First-principles data

## CrMn2S3 (space group C2/m)
PBEsol results
theoretical density: 5.322 g cm⁻³
average nearest-neighbour interatomic distance: 2.361 Å
length of lattice vector a: 17.17 Å
unit-cell edge length b: 3.308 Å
length of lattice vector c: 5.670 Å
conventional unit-cell parameter β: 90.04 °

## zirconium vanadium nitride (ZrVN2) (space group P3m1), on the lattice of NbVN2
PW91 results
N(E) within ~0.2 eV of EF: 0.762 states/eV per atom
avg. Fermi velocity vF: 2.555 10⁵ m/s

## intermetallic Pd5Al3 (space group Pbam)
PBEsol results
cell volume per atom: 14.1 A^3/atom

## Cd6S3Se2Te (space group P31m), +3% uniaxial strain along [1-100]
LDA results
cell volume per atom: 27.0 A^3/atom

## GeZrTiO6 (space group P3m1), on the lattice of HfZrTiO6
r2SCAN results
computed min. direct gap: 1.940 eV

## ordered Cd0.875Zn0.125Se (space group P3m1), +1.2% shear strain between [11-20] and [0001]
PBEsol results
hole effective mass mh* harmonically averaged over directions: 0.171 mₑ
energy difference ΔE with respect to the unstrained lattice: 0.168 meV atom⁻¹
shearing stress (τ): 0.160 GPa

## GeCrTe3, sheet
LDA results
electron affinity (EA): 4.92 eV

## magnesium cadmium tin oxide (Mg2CdSnO4) (space group P4mm)
PBE results
cell volume per atom: 15.3 A^3/atom

## ScInN2 (space group Pna21)
B3LYP results
computed E_gap: 3.49 eV

## Sc2O3 (space group R-3c), +1% uniaxial strain along [0001]
PBEsol results
remark: without LO-TO splitting
highest optical phonon frequency at Γ: 636 cm^-1
lab value: unstrained Sc2O3 (Ia-3): highest zone-centre phonon 669 cm⁻¹ (powder, Raman)

## SiC (silicon carbide) (space group P-6m2)
vdW-DF-cx results
G_VRH: 63.76 GPa
modulus of elasticity (Hill average): 157.9 GPa
C11: 519.8 GPa
C12: 181.2 GPa
C13: 5.03 GPa
lab value: SiC (hexagonal (α)): shear modulus 192 GPa (ceramic, 293 K, high purity, hot-pressed powder); SiC (α (6H), P63mc): Young's modulus 450 GPa

## cubic perovskite CaCoO3
revPBE results
remark: doubtful
total magnetic moment per atom: 0.49 Bohr magnetons per atom